Computed values

fcc Ni / DFT (PBEsol) / D(E) averaged from about 0.2 eV below to about 0.2 eV above E_F: 1.665 states/eV per atom / mean magnitude of the group velocity on the Fermi surface: 2.885 10⁵ m/s / spin polarisation near the Fermi level: -79.33 % / largest on-site spin moment: 0.601 μB; vs measured: ordered moment 0.6 μB (for Ni, reduced to saturation at 0 K)
TiMoCoNi [F-43m] / RPBE / D(E) averaged from about 0.2 eV below to about 0.2 eV above E_F: 1.365 states/eV per atom / mean magnitude of the group velocity on the Fermi surface: 1.875 10⁵ m/s
FeNi [R-3m] / r2SCAN meta-GGA / D(E) averaged from about 0.2 eV below to about 0.2 eV above E_F: 0.915 states/eV per atom / mean magnitude of the group velocity on the Fermi surface: 3.687 10⁵ m/s / spin polarisation near the Fermi level: -69.71 % / largest on-site spin moment: 2.886 μB; vs measured: Fe0.5Ni0.5 (alloy, Fm-3m): ordered moment 2.6 μB (for Fe, neutron diffraction and magnetometry)
Mn3CdZn2 [Cmmm] / r2SCAN meta-GGA / D(E) averaged from about 0.2 eV below to about 0.2 eV above E_F: 0.430 states/eV per atom / spin polarisation near the Fermi level: -28.62 % / largest on-site spin moment: 3.933 μB
C2GeSi5 [Cm] / DFT (PBE) / D(E) averaged from about 0.2 eV below to about 0.2 eV above E_F: 0.245 states/eV per atom
NbP [Fm-3m] / DFT (PBEsol) / D(E) averaged from about 0.2 eV below to about 0.2 eV above E_F: 0.729 states/eV per atom / shear modulus (VRH average): 88.50 GPa / Hill Young's modulus E_H: 229.1 GPa / energy per atom referenced to the I41md structure: 413.6 meV per atom / Poisson's ratio (Voigt–Reuss–Hill average): 0.294 / v_L (polycrystal): 6.832 km/s
C4GeSi5 [I-4m2], uniaxial strain ∥ [001]: +0.5% / r2SCAN meta-GGA / D(E) averaged from about 0.2 eV below to about 0.2 eV above E_F: 0.143 states/eV per atom / E_strained − E_unstrained: 0.220 meV per atom / uniaxial tensile stress (negative in compression): 1.414 GPa
S2SnZn [R-3m] / DFT (PBEsol) (remark: doubtful) / D(E) averaged from about 0.2 eV below to about 0.2 eV above E_F: 0.093 states/eV per atom
PdCoOS [R3m], +1.2% uniaxial strain along [0001] / AM05 (remark: doubtful) / D(E) averaged from about 0.2 eV below to about 0.2 eV above E_F: 0.502 states/eV per atom
TaSe2, sheet / DFT (PBEsol) / D(E) averaged from about 0.2 eV below to about 0.2 eV above E_F: 0.792 states/eV per atom
CoMoRuTa [Pmmm] / DFT (PBEsol) / D(E) averaged from about 0.2 eV below to about 0.2 eV above E_F: 1.033 states/eV per atom / mean magnitude of the group velocity on the Fermi surface: 4.499 10⁵ m/s
B6La [Pm-3m], (001) in-plane biaxial strain of +1.5% / MS2 / D(E) averaged from about 0.2 eV below to about 0.2 eV above E_F: 0.131 states/eV per atom
CHf2N3Zr2 [R3m], uniaxial strain ∥ [0001]: +3% / r2SCAN+rVV10 / D(E) averaged from about 0.2 eV below to about 0.2 eV above E_F: 0.261 states/eV per atom
CoO6Sr2V [P4/mmm] / DFT (PBEsol) / D(E) averaged from about 0.2 eV below to about 0.2 eV above E_F: 0.401 states/eV per atom / spin polarisation near the Fermi level: -56.58 % / largest on-site spin moment: 1.588 μB
Ag2PdH2 [I4/mmm] / DFT (PBEsol) / D(E) averaged from about 0.2 eV below to about 0.2 eV above E_F: 0.182 states/eV per atom / polarization-averaged intraband plasma energy: 5.096 eV / Drude ħω_p (ab-plane component): 5.556 eV / c-axis unscreened plasma energy: 4.023 eV / ρ × λ (directional average): 15.30 10⁻¹⁶ Ω m² / basal-plane resistivity scaling figure of merit (ρ_0λ): 12.06 10⁻¹⁶ Ω m²
MgAgAs-type AuHoSn, (001) in-plane biaxial strain of +3% / WC / D(E) averaged from about 0.2 eV below to about 0.2 eV above E_F: 6.138 states/eV per atom / mean magnitude of the group velocity on the Fermi surface: 0.329 10⁵ m/s / spin polarisation near the Fermi level: -95.49 % / largest on-site spin moment: 3.629 μB
N2NbTa [P3m1] / DFT-LDA / D(E) averaged from about 0.2 eV below to about 0.2 eV above E_F: 0.257 states/eV per atom / mean magnitude of the group velocity on the Fermi surface: 3.211 10⁵ m/s
Au2CoCu [C2/m], [100], [010] shear strain component = +6.75% / WC / D(E) averaged from about 0.2 eV below to about 0.2 eV above E_F: 1.000 states/eV per atom / mean magnitude of the group velocity on the Fermi surface: 2.657 10⁵ m/s / spin polarisation near the Fermi level: -71.73 % / largest on-site spin moment: 1.743 μB
HfSe4Ti [R-3m], under 6 GPa pressure / DFT (PBEsol) / D(E) averaged from about 0.2 eV below to about 0.2 eV above E_F: 0.528 states/eV per atom
FeNiPdPt [Pmmm], uniaxial strain ∥ [010]: +1% / DFT-LDA / D(E) averaged from about 0.2 eV below to about 0.2 eV above E_F: 0.931 states/eV per atom / mean magnitude of the group velocity on the Fermi surface: 2.984 10⁵ m/s / spin polarisation near the Fermi level: -54.68 % / largest on-site spin moment: 3.125 μB
K2TiTeO6 [Amm2] / PW91 / D(E) averaged from about 0.2 eV below to about 0.2 eV above E_F: 0.100 states/eV per atom
C2NbTa [P4/mmm], uniaxial strain ∥ [110]: +0.75% / WC / D(E) averaged from about 0.2 eV below to about 0.2 eV above E_F: 0.340 states/eV per atom / mean magnitude of the group velocity on the Fermi surface: 8.520 10⁵ m/s / E_strained − E_unstrained: 1.084 meV per atom / uniaxial tensile stress (negative in compression): 4.291 GPa
CaHgI3 [R3c] / WC / D(E) averaged from about 0.2 eV below to about 0.2 eV above E_F: 0.470 states/eV per atom
BFeNi [Ima2], (001) in-plane biaxial strain of +2.4% / DFT (PBEsol) / D(E) averaged from about 0.2 eV below to about 0.2 eV above E_F: 0.766 states/eV per atom / spin polarisation near the Fermi level: -34.02 % / largest on-site spin moment: 1.894 μB / mean in-plane stress (negative in compression): 8.747 GPa